DFT results

NiAs-type AlAs in P63/mmc
functional: BEEF-vdW
average volume per atom: 18.7 Å3/atom
measured: AlAs (F-43m): volume = 22.67 Å³/atom (diffraction)

monoclinic AlZn3 in C2/m, no. 12, biaxially strained by -1% in the (010) plane
functional: DFT (PBEsol)
remark: doubtful: the k-mesh, or the interpolation on it, may be too coarse
average volume per atom: 14.7 Å3/atom

tetragonal Mo2WZrSi8 in P4/mmm, no. 123
functional: MS0
density of states within about 0.4 eV of the Fermi energy: 0.203 states/eV per atom

Zr3Mo in Immm
functional: DFT (PBEsol)
density of states within about 0.2 eV of the Fermi energy: 1.133 states/eV per atom
mean carrier speed at the Fermi energy: 3.614 10⁵ m/s

monoclinic La3NOS2 in C2/m, no. 12, strained +2.25% in shear between [100] and [010]
functional: DFT (PBEsol)
static k value: 18.3

RbScO2 in P63/mmc, at 3 GPa
functional: HSE06 hybrid DFT
theoretical Eg (direct): 5.596 eV

rhombohedral Ga4HgP4Se in R3m, no. 160, biaxially strained by +0.75% in the (0001) plane
functional: DFT (PBEsol)
remark: without LO-TO splitting
ω_max(Γ): 367 cm-1

La3YO8 in Cm, on the lattice of YLu3O8
functional: r2SCAN meta-GGA
remark: without LO-TO splitting
ω_max(Γ): 1102 cm-1

Sn3PbS8 in P422
functional: DFT (PBEsol)
remark: doubtful: the cell and its end members may not have kept one structure
energy of mixing ΔE_mix (reference states: PbS2 and SnS2, both in space group I4/mcm): 0.995 meV per atom

orthorhombic RuCo2Si2 in Fmmm, no. 69
functional: r2SCAN meta-GGA
length of lattice vector a: 4.919 Å
b-axis lattice constant: 4.921 Å
cell parameter along the c axis: 10.00 Å
mass density: 7.548 g/cm³
mean nearest-neighbour distance: 2.301 Å
Ru–neighbour distance averaged over the 16 closest atoms: 2.882 Å

AgCu2InSe4 in I-42m
functional: PET-MAD-S 1.6 (machine-learned potential)
bulk modulus K: 60 GPa

cubic CoMn in Pm-3m, no. 221
functional: r2SCAN+SOC
density of states within about 0.2 eV of the Fermi energy: 0.768 states/eV per atom
largest on-site spin moment: 3.100 μ_B
highest atom-resolved orbital moment mL in absolute value: 0.022 μ_B

monoclinic ordered GeS0.5Se1.5 in Pm, no. 6
functional: rVV10
ΔHf: -0.12 eV per atom

BaAg2Cl8 in I422
functional: r2SCAN meta-GGA
remark: doubtful
static k value: 6.4

spinel V2MnO4
functional: TASK
remark: not the ground state
net magnetization: 1.29 μB/atom
measured: saturation moment per atom = 0.293 μB (spinel, 4 K)

La3BiO3 in C2/m
functional: r2SCAN meta-GGA
average volume per atom: 22.5 Å3/atom

tetragonal Li2RbCsTe2 in P4mm, no. 99
functional: SG4
Debye temperature ΘD from the average sound velocity: 161.9 K

BaSrCa3O5 in Cm
functional: r2SCAN+D3(BJ)
remark: doubtful
reciprocal of the direction-averaged inverse hole effective mass: 0.949 m_0

monoclinic MoInO4F in C2/m, no. 12
functional: r2SCAN meta-GGA
length of lattice vector a: 9.127 Å
b-axis lattice constant: 7.111 Å
mass density: 4.089 g/cm³
mean nearest-neighbour distance: 1.858 Å
angle β between the conventional lattice vectors a and c: 118.0 degrees
minimum distance from F to its nearest neighbors: 2.102 Å

triclinic KGe2H3O5 in P1, no. 1
functional: HSE06 hybrid DFT
theoretical Eg (direct): 3.128 eV
arithmetic mean of the Voigt and Reuss shear moduli: 13.65 GPa
Young's modulus (Voigt–Reuss–Hill average): 36.45 GPa
ν (Hill average): 0.335
polycrystalline longitudinal sound velocity: 4.530 km/s
aggregate shear-wave velocity VS: 2.256 km/s

B2NP in I-42d, -1.2% biaxial strain in the (001) plane
functional: DFT-LDA
theoretical Eg (direct): 2.454 eV

orthorhombic SiSe2 in Ibam, no. 72
functional: HSE06+D3
lowest q = 0 optical phonon frequency ν_opt (minus sign if imaginary): 41.59 cm-1

In4GaP2Sb3 in R3m, -1% biaxial strain in the (0001) plane
functional: SevenNet-l3i5+D3(BJ) (machine-learned potential)
strain-induced change in total energy: 1.561 meV per atom
mean in-plane normal stress in the tension-positive convention: -0.848 GPa

Cu2ZnSnS4 in P-42c
functional: mBEEF
theoretical energy band gap: 0.50 eV